formula	space group	system	method	mean atomic volume [A^3/atom]	measured
rhombohedral PtNi2Si4	R-3m, rhombohedral	under 9 GPa	DFT (PBEsol)	12.9	-
orthorhombic Pd6In3Hf2Ga	Cmmm, orthorhombic	-	DFT (PBEsol)	17.0	-
tetragonal Ti2WCu	P4/mmm, tetragonal	-	DFT (r2SCAN)	15.2	-
BiSb3Te6	Cm	-	MACE-MPA-0+D3(BJ) (machine-learned potential)	32.9	-
rhombohedral Sn4Se3Te	R-3m, rhombohedral	-	PET-OMat-S (machine-learned potential)	29.0	-
trigonal TiSnPtSe6	P3m1, trigonal	+3.6% (0001) biaxial strain	optB88-vdW	24.3	-
rhombohedral Pb5Se4Te	R-3m, rhombohedral	under 2 GPa	DFT (r2SCAN)	29.4	-
rhombohedral Ga5P3Sb2	R3m, rhombohedral	+1% (11-20) biaxial strain	DFT (PBEsol)	23.6	-
Fe3RuCu2Al6	I4mm	-	PET-OMat-S (machine-learned potential)	12.6	-
tetragonal Y2CuZnSb2O2	P-4m2, tetragonal	-	BEEF-vdW	19.7	-
orthorhombic Sn3Pb2S2Se3	Imm2, orthorhombic	-	hybrid DFT (HSE06)	27.4	-
tetragonal LaSc2Cu	P4mm, tetragonal	-	hybrid DFT (HSE06)	24.9	-
Ca2La2Zn	Cmcm	-	SevenNet-0 (machine-learned potential)	34.0	-
Mg6Ga2N	Fm-3m	-	MS0	17.7	-
hexagonal GaZn5	P-6m2, hexagonal	-	SevenNet-l3i5 (machine-learned potential)	16.0	-
Ta4Cu3	P6/mmm	-	SevenNet-l3i5 (machine-learned potential)	15.4	-
trigonal Ge5Si2C	P3m1, trigonal	-	hybrid DFT (HSE06)	19.3	-
Rb2K2SeS	Pmn21	-0.5% biaxial strain in the (010) plane	PET-OMat-S (machine-learned potential)	35.3	-
monoclinic PtAu3	C2/m, monoclinic	+2.4% (001) biaxial strain	hybrid DFT (HSE06)	17.1	-
orthorhombic iron diselenide	-	+3% (010) biaxial strain	DFT (PBEsol)	16.7	unstrained FeSe2 (Pnnm): volume 16.61 Å³/atom (diffraction)
hexagonal YNiP	P6_3/mmc, hexagonal	-	DFT-LDA	16.0	-
hexagonal dipotassium ditelluride	P6_3/mmc, hexagonal	-	DFT (PBEsol)	40.0	volume 42.70 Å³/atom (diffraction)
orthorhombic Al2Ga3N5	Imm2, orthorhombic	-	DFT (PBEsol)	11.0	-
LaInS3	Pnma	-	mBEEF	23.8	-
NbVAu8	Cmmm	-	SCAN+rVV10	16.7	-
monoclinic TaNb2Mo3	P2/m, monoclinic	-	DFT (PBEsol)	16.3	-
tetragonal Y2Ga	I4/mmm, tetragonal	-	DFT (r2SCAN)	26.5	-
orthorhombic Ta2V3	Fmmm, orthorhombic	under 8 GPa	GAM	15.0	-
monoclinic Ag2In2TeS3	C2, monoclinic	-	MACE-MPA-0 (machine-learned potential)	27.6	-
trigonal PdAuIn2	P-3m1, trigonal	+3% (0001) biaxial strain	PET-OMat-S (machine-learned potential)	23.1	-
orthorhombic AlBNP	Pmc2_1, orthorhombic	-	DFT (PBEsol)	11.5	-
monoclinic AgSeO3	P2_1/m, monoclinic	-	DFT (PBEsol)	12.2	-